DFT results

r²SCAN run on CaRu2Ga3 (Cmcm) finished: lattice constant a = 9.627 Å, lattice constant b = 7.763 Å, lattice constant c = 5.795 Å, density = 6.923 g/cm³, mean distance to the nearest neighbour = 2.561 Å, shortest distance between two atoms = 2.467 Å
r²SCAN run on ordered RbCd0.5Zn0.5F3 (Fm-3m, No. 225), In at the Cd position (In_Cd), 1/4 substitution finished: lattice constant a = 8.555 Å, mean distance from the doped site to its 6 nearest neighbours = 2.249 Å, change in volume per atom = 1.052 %
r²SCAN+rVV10 run on InSb5Te9 (P3m1) finished: lattice constant a = 4.282 Å, lattice constant c = 30.72 Å
r²SCAN run on Zr2Ni2Au (P4/mbm, No. 127) finished: lattice constant a = 7.000 Å, lattice constant c = 3.315 Å, density = 10.16 g/cm³, mean distance to the nearest neighbour = 2.576 Å, shortest distance between two atoms = 2.459 Å
r²SCAN run on InGa2AsSb2 (Pm, No. 6) finished: lattice constant a = 7.499 Å, lattice constant b = 4.333 Å, lattice constant c = 10.62 Å
r²SCAN run on ordered MgGa0.5Al1.5O4 (R3m, No. 160), N at the O position (N_O) (next to 3 Al and 1 Mg), 1/32 substitution finished: lattice constant a = 5.740 Å, lattice constant c = 14.14 Å, mean distance from the doped site to its 4 nearest neighbours = 1.964 Å, change in volume per atom = 0.491 %
r²SCAN run on YScPd4Sn2 (R-3m, No. 166) finished: lattice constant a = 4.657 Å, lattice constant c = 23.61 Å, density = 8.953 g/cm³, mean distance to the nearest neighbour = 2.791 Å, shortest distance between two atoms = 2.693 Å
r²SCAN run on Ni2SiO4 (Fd-3m, No. 227), Mg at the Ni position (Mg_Ni), 1/8 substitution finished: lattice constant a = 8.043 Å, mean distance from the doped site to its 6 nearest neighbours = 2.059 Å, change in volume per atom = 0.051 %
r²SCAN run on SrPd2In (R-3m, No. 166) finished: lattice constant a = 4.627 Å, lattice constant c = 15.48 Å, density = 7.208 g/cm³, mean distance to the nearest neighbour = 2.807 Å, shortest distance between two atoms = 2.718 Å
HSE06 run on monazite-type PbSeO4 finished: lattice constant a = 7.021 Å, lattice constant b = 7.477 Å, lattice constant c = 8.803 Å; vs lab value: b = 7.407 Å (single crystal, single-crystal X-ray diffraction, on the paper's own axes)
r²SCAN run on Ba2AgCuTe2F2 (P-4m2), Sb substituting for Te, 1 in 8 finished: lattice constant a = 4.494 Å, lattice constant c = 9.556 Å, mean distance from the doped site to its 4 nearest neighbours = 2.675 Å, change in volume per atom = 0.101 %
r²SCAN run on Nb4SnC2P (P-6m2, No. 187) finished: lattice constant a = 3.279 Å, lattice constant c = 12.72 Å